First-principles data

formula	space group	functional	result	measured
tetragonal YMg2Sn2	P4/mmm, tetragonal	r²SCAN	rigidity modulus 17.4 GPa; Young's modulus E 47.2 GPa; Poisson coefficient 0.36; calculated density 4.93 g/cm^3; hydrostatic bulk modulus 56.0 GPa; universal anisotropy index (5G_V/GR + KV/KR − 6) 3.2	-
orthorhombic Bi2MoSbO8	Cmmm, orthorhombic	r2SCAN+U	average Bader charge of Bi 2.04 e; average Bader charge of Mo 2.64 e; average Bader charge of Sb 3.00 e; average Bader charge of O -1.22 e	-
orthorhombic Ag3PaCl8	C222, orthorhombic	r2SCAN+rVV10	Ag–Cl nearest-neighbor distance 2.44 angstrom; Pa–Cl nearest-neighbor distance 2.49 angstrom	-
monoclinic Fe2Co8Rh	C2/m, monoclinic	r²SCAN	product of resistivity and electron mean free path along the least favourable axis 11.6 ×10⁻¹⁶ Ω m²; spin polarisation of the current 64 %	-
tetragonal Mg3TaPt4	P4/mmm, tetragonal	r²SCAN	interband contribution to ε2 at 0.5 eV 66; interband contribution to ε2 at 0.75 eV 41; interband contribution to ε2 at 1 eV 39; interband contribution to ε2 at 1.25 eV 39; interband contribution to ε2 at 1.5 eV 31; interband contribution to ε2 at 2 eV 15	-
Y6Te3SeS2	C2/m	r2SCAN+rVV10	unscreened plasma frequency 2.57 eV; rms electron group velocity at EF 4.66 ×10⁵ m/s; ρ0λ product 37.0 ×10⁻¹⁶ Ω m²; min. plasma freq. 1.24 eV; plasma frequency along the direction where it is highest 3.06 eV; product of resistivity and electron mean free path along the most favourable axis 26.3 ×10⁻¹⁶ Ω m²	-
fluorite-type LaH2	Fm-3m	r²SCAN	interband contribution to ε2 at 3 eV 2.4; interband contribution to ε2 at 5 eV 5.0	-
GeSbSe	C2/m	r2SCAN+rVV10	m*h,b 0.10 m₀; effective mass of holes at 17° to the c-axis 0.95 m₀; effective mass of holes at 17° to the bc-plane normal 1.8 m₀	-
tetragonal La3CeCu2O8	P4mm, tetragonal	r2SCAN+U	average Bader charge of La 2.11 e; average Bader charge of Ce 2.31 e; average Bader charge of Cu 0.87 e; average Bader charge of O -1.30 e	-
monoclinic Ca2Ag3In2	C2/m, monoclinic	r²SCAN	product of resistivity and electron mean free path along the least favourable axis 31.8 ×10⁻¹⁶ Ω m²	-
monoclinic SrP3N6H	P21/c, monoclinic	r²SCAN	atomic volume 11.7 Å³ per atom	-
hexagonal Y3CuAl3Ge2	P-62m, hexagonal	r²SCAN	orbital-resolved DOS at EF for Y 4d (eV⁻¹ per Y atom) 0.57; orbital-resolved DOS at EF for Cu 3d (eV⁻¹ per Cu atom) 0.15; orbital-resolved DOS at EF for Al 3p (eV⁻¹ per Al atom) 0.21; orbital-resolved DOS at EF for Ge 4s (eV⁻¹ per Ge atom) 0.019; orbital-resolved DOS at EF for Ge 4p (eV⁻¹ per Ge atom) 0.25	-
monoclinic NaAuSnTe2	P2/c, monoclinic	r2SCAN+rVV10	orbital-resolved DOS at EF for Au 5d (eV⁻¹ per Au atom) 0.040; orbital-resolved DOS at EF for Sn 5s (eV⁻¹ per Sn atom) 0.067; orbital-resolved DOS at EF for Sn 5p (eV⁻¹ per Sn atom) 0.10; orbital-resolved DOS at EF for Te 5s (eV⁻¹ per Te atom) 0.003; orbital-resolved DOS at EF for Te 5p (eV⁻¹ per Te atom) 0.098	-
tetragonal Ag6GaSn	P4/mmm, tetragonal	r²SCAN	rigidity modulus 20.9 GPa; Young's modulus E 58.3 GPa; Poisson coefficient 0.39; calculated density 9.69 g/cm^3; hydrostatic bulk modulus 92.0 GPa; universal anisotropy index (5G_V/GR + KV/KR − 6) 2.0	-
LiVSi2O6	P21/c	r2SCAN+U	Néel temperature 21 K; magnetic transition temperature from mean-field theory (MFT) 81 K; Weiss temperature -76 K; magnon bandwidth 21 meV; maximum magnon velocity 8.0 km s⁻¹; smallest spin wave velocity 2.6 km s⁻¹	LiVSi2O6 (C2/c): Néel temperature = 24 K (by nuclear magnetic resonance, on a powder)
Cs2NaBiCl6	Fm-3m	r2SCAN+rVV10	electron band mass 0.66 m₀	-